With PBE0@PBE, we obtain for InGaAlP$_3$ (Imm2, no. 44) (+2% biaxial strain parallel to (001), zero out-of-plane strain) a theoretical minimum vertical band gap of 2.525 eV.
With GGA-PBE, we obtain for Sr2SnMnO6 (P4/mmm) (remark: not the ground state) a mass per unit volume of 5.827 g/cm³, a mean nearest-neighbour distance of 2.105 angstrom, a unit-cell edge length a of 3.993 angstrom, a length of lattice vector c of 7.953 angstrom and an average distance from the Sn site to its 6 nearest neighbors of 2.032 angstrom.
Calculations on tetragonal lead titanium oxide (P4mm, no. 99) with revPBE yield a theoretical E$_{gap}$ of 1.74 eV.
With rVV10, we obtain for manganese dichloride (MnCl$_2$) (R$\bar{3}$m, no. 166) (lattice parameters set to CoCl$_2$ values) a min. optical phonon freq. at Γ (imag. as negative) of 142.6 cm⁻¹.
With PW91, we obtain for Cu$_6$Ir$_3$Pt (P$\bar{6}$m2, no. 187) (-1.2% (0001) biaxial strain) a N(E) within ~0.2 eV of E$_F$ of 0.899 states/eV per atom.
When HfTiO4 (orthorhombic alpha-PbO2 type, disordered, Pbcn) is measured, the formation enthalpy is -2034 kJ/mol, or -3.513 eV/atom (powder, 298 K, oxide-melt solution calorimetry with tabulated oxide enthalpies). Calculations on hafnium titanate (HfTiO$_4$) (R$\bar{3}$m, no. 166) with GGA-PBE yield a heat of formation of -3.10 eV per atom.
With SevenNet-0 (machine-learned potential), we obtain for Sr$_2$HfTiO$_6$ (P4/m, no. 83) a Voigt–Reuss–Hill shear modulus of 96.69 GPa, an E$_{Hill}$ of 241.9 GPa, an elastic stiffness coefficient c$_{11}$ of 264.9 GPa, an elastic stiffness coefficient c$_{12}$ of 89.29 GPa, an elastic stiffness coefficient c$_{13}$ of 106.2 GPa and an elastic stiffness coefficient c$_{33}$ of 336.8 GPa.
In experiments on Si2N2O (Cmc21), a = 8.872, b = 5.492, c = 4.849 Å (diffraction, on the paper's own axes). In experiments on unstrained Si2N2O (sinoite, Cmc21), the density is 2.84 g/cm³ (calculated from X-ray cell). With GGA-PBEsol, we obtain for Si2N2O (Cmc21) (+2% biaxial strain in the (001) plane) a unit-cell edge length a of 9.109 angstrom, a unit-cell edge length b of 5.631 angstrom, a length of lattice vector c of 4.834 angstrom, a mass per unit volume of 2.683 g/cm³, a mean nearest-neighbour distance of 1.681 angstrom and a minimum first-shell coordination distance d$_{min}$ of O of 1.647 angstrom.
Calculations on Co$_3$Pt$_2$Ni$_3$ (Pm, no. 6) (+3% axial strain in the [010] direction) with GGA-PBEsol yield a maximum first-shell bond length around cobalt of 2.658 angstrom and an average transverse strain of -0.870 %.
With LDA (VWN), we obtain for GeSnS$_3$Se (P3m1, no. 156) a theoretical E$_{gap}$ of 0.00 eV.
Experimentally, MgTe (F-43m) has a band gap of 3.6 eV. Calculations on rock-salt magnesium telluride with B3LYP yield a theoretical minimum vertical band gap of 3.312 eV.
With GGA-PBEsol, we obtain for SrFe$_2$ZrO$_6$ (P4/mmm, no. 123) (at p = 8 GPa) a theoretical E$_{gap}$ of 0.00 eV.
Calculations on cadmium(II) chloride (CdCl$_2$) (R$\bar{3}$m, no. 166) (+2% strain along the [11$\bar{2}$0] axis, no transverse cell relaxation) with PBE+D3(BJ) yield a mean nearest-neighbour distance of 2.649 angstrom, a minimum first-shell coordination distance d$_{min}$ of Cl of 2.649 angstrom and a maximum first-shell bond length around chlorine of 2.672 angstrom.
In experiments on YTaO4 (M fergusonite (monoclinic)), the highest zone-centre phonon is 825 cm⁻¹ (Raman-active modes only, Raman spectroscopy). With SevenNet-0 (machine-learned potential), we obtain for yttrium orthotantalate (YTaO$_4$) (P2$_1$/c, no. 14) (remark: without LO-TO splitting) a highest phonon wavenumber at q = 0 (without LO–TO splitting) of 827 cm⁻¹.
With GGA-PBEsol, we obtain for SnGeO$_4$ (Cmmm, no. 65) (shear strain of +0.75% between the [100] and [001] directions) a mean nearest-neighbour distance of 1.928 angstrom, a minimum first-shell coordination distance d$_{min}$ of O of 1.884 angstrom and a maximum first-shell bond length around oxygen of 2.079 angstrom.
Calculations on lead chloroplatinate (PbPtCl$_6$) (R$\bar{3}$m, no. 166) with SevenNet-l3i5 (machine-learned potential) (remark: doubtful: it relaxed to a cell whose proportions differ from the given one's by over 8%) yield a Voigt–Reuss–Hill shear modulus of 5.94 GPa, an E$_{Hill}$ of 15.78 GPa, an elastic stiffness coefficient c$_{11}$ of 16.91 GPa, an elastic stiffness coefficient c$_{12}$ of 9.03 GPa, an elastic stiffness coefficient c$_{13}$ of 11.10 GPa and an elastic stiffness coefficient c$_{33}$ of 62.64 GPa.